Computed values

high quartz (silicon(IV) oxide) by r2SCAN+D4 → theoretical minimum direct band gap 6.303 eV [expt.: SiO2 (P42/mnm): optical gap = 8.75 eV (single crystal, 290 K, optical absorption threshold)]
PbAsSe, sheet by HSE06@PBE → ionization potential 6.11 eV
Ti₅NiBSi₂ (space group Amm2), +2% biaxial strain parallel to (001) by CHGNet 0.3.0 (machine-learned potential) → cell volume per atom 14.1 A^3/atom
ordered Sr₀.₅Ca₁.₅ZnN₂ (space group Amm2), +0.75% biaxial strain parallel to (001) by r2SCAN meta-GGA → directionally averaged hole effective mass (harmonic mean) 0.816 m0, strain energy E_s 0.884 meV atom⁻¹, mean biaxial stress (tension positive) 1.194 GPa
Ti₂NbVO₈ (space group Pmmm), -1% biaxial strain parallel to (100) by DFT (PBEsol) → theoretical VBM–CBM gap 0.00 eV
α2-trititanium aluminide by MACE-MPA-0 (machine-learned potential) (remark: without LO-TO splitting) → highest phonon wavenumber at q = 0 (without LO–TO splitting) 267 cm^-1
Na₆SiS (space group P6̄m2) by PET-OMat-S (machine-learned potential) → frequency of the lowest Γ-point optical mode (negative values denote imaginary frequencies) 60.68 cm^-1
NaSbS2 (space group R-3m) by HSE06@PBE → theoretical minimum direct band gap 1.787 eV [expt.: NaSbS2 (alloy, Fm-3m): smallest direct gap = 2.0 eV (film, optical absorption)]
Ga2TeSe (space group P3m1) by rev-vdW-DF2 → Hill shear modulus 16.47 GPa, aggregate Young's modulus Y (VRH) 41.04 GPa, elastic constant C11 75.51 GPa, elastic constant C12 19.54 GPa, elastic constant C13 11.99 GPa
ZnCo₂Se₄ (space group Fd3̄m) by MACE-MPA-0 (machine-learned potential) → polycrystalline longitudinal sound velocity 4.719 km s⁻¹, transverse acoustic velocity v_T in polycrystalline form 2.483 km s⁻¹, θ_D^el 309.3 K
TaSbO₅ (space group Pm), -1.6% biaxial strain parallel to (100) by HSE06@PBE → theoretical minimum direct band gap 4.396 eV
ZnCd2WN4 (space group Pc), -0.75% biaxial strain in the (001) plane by DFT (PBEsol) → cell volume per atom 14.0 A^3/atom
CaCu5-type SrCu₅, -2% biaxial strain parallel to (0001) by DFT (PBEsol) → mean biaxial stress (tension positive) -2.306 GPa
In₂BSb₃ (space group P3̄m1) by PET-OMat-S (machine-learned potential) → cell volume per atom 25.1 A^3/atom
SrZn₂Sb₂ (space group P3̄m1), under 6 GPa by DFT (PBE) (remark: doubtful) → density of states within about 0.2 eV of the Fermi energy 0.044 states/eV per atom
GePbCSn (space group R3m) by DFT-LDA (remark: without LO-TO splitting) → highest phonon wavenumber at q = 0 (without LO–TO splitting) 543 cm^-1
Cd₇SeSTe₅ (space group Cm) by DFT-LDA → cell volume per atom 30.8 A^3/atom
SbNiTe₃ (space group C2/m), under 4.5 GPa by DFT-LDA → density of states within about 0.2 eV of the Fermi energy 0.538 states/eV per atom
Fe₃CoPtNi (space group P3m1) by r2SCAN meta-GGA → net spin moment 1.84 Bohr magnetons per atom
ordered Sn₀.₂₅Si₀.₂₅Ge₀.₅ (space group R3m), +1.6% [0001] uniaxial strain, lateral dimensions fixed by DFT (PBE) → mean nearest-neighbour distance 2.505 Å, shortest Ge nearest-neighbour distance 2.436 Å, longest Ge bond length in the first coordination shell 2.719 Å
ordered Mg₀.₂₅Zn₀.₇₅Se₀.₅Te₀.₅ (space group P3m1), +0.8% biaxial strain parallel to (0001) by DFT (PBEsol) → directionally averaged hole effective mass (harmonic mean) 0.304 m0, strain energy E_s 0.916 meV atom⁻¹, mean biaxial stress (tension positive) 0.777 GPa
cubic Rb₃Bi, uniaxial [111] strain of +0.75% by PBE+D3 → strain energy E_s 0.145 meV atom⁻¹, longitudinal stress in uniaxial tension (+) or compression (−) 0.147 GPa
ordered Ba₀.₅Sr₀.₅ZrO₃ (space group P4/mmm) by HSE06@PBE → theoretical minimum direct band gap 5.400 eV
ordered Sn₀.₅Si₀.₅Ge₄C (space group Cm), -0.8% biaxial strain parallel to (010) by DFT (PBEsol) → longest Si bond length in the first coordination shell 1.883 Å, strain perpendicular to the (010) plane 0.469 %
Ba₂LaNbO₆ (space group C2/m), -3.6% biaxial strain parallel to (001) by PET-OMAD-S (machine-learned potential) → cell volume per atom 15.6 A^3/atom [expt.: unstrained Ba2LaNbO6 (C2/m): volume = 16.10 Å³/atom (diffraction)]
IrCo₇ (space group P6̄m2), +3% (0001) biaxial strain, out-of-plane dimension fixed by DFT (PBEsol) → net spin moment 1.51 Bohr magnetons per atom
312 MAX phase Ti₃C₂Ge, +1.5% biaxial strain parallel to (0001) by DFT (PBEsol) → density of states within about 0.4 eV of the Fermi energy 0.309 states/eV per atom, strain energy E_s 6.880 meV atom⁻¹, mean biaxial stress (tension positive) 6.008 GPa
iron monosulfide (space group P6₃/mmc) by PW91 → density of states within about 0.2 eV of the Fermi energy 1.032 states/eV per atom, average electron speed at the Fermi level 2.706 10⁵ m/s
Ta₂PSbS₂ (space group Cm), shear strain of +0.75% between the [010] and [100] directions by DFT (PBE) → mean nearest-neighbour distance 2.516 Å, shortest Sb nearest-neighbour distance 2.593 Å, longest Sb bond length in the first coordination shell 3.320 Å
TiNbCu4 (space group Amm2), +0.5% biaxial strain in the (001) plane by PET-OMat-S (machine-learned potential) → cell volume per atom 13.8 A^3/atom
Mg₂HfNbO₆ (space group P4/mmm) by DFT (PBEsol) → enthalpy of formation -2.43 eV/atom
WBiI (space group P6̄m2), under 4 GPa by rev-vdW-DF2 → density of states within about 0.2 eV of the Fermi energy 0.873 states/eV per atom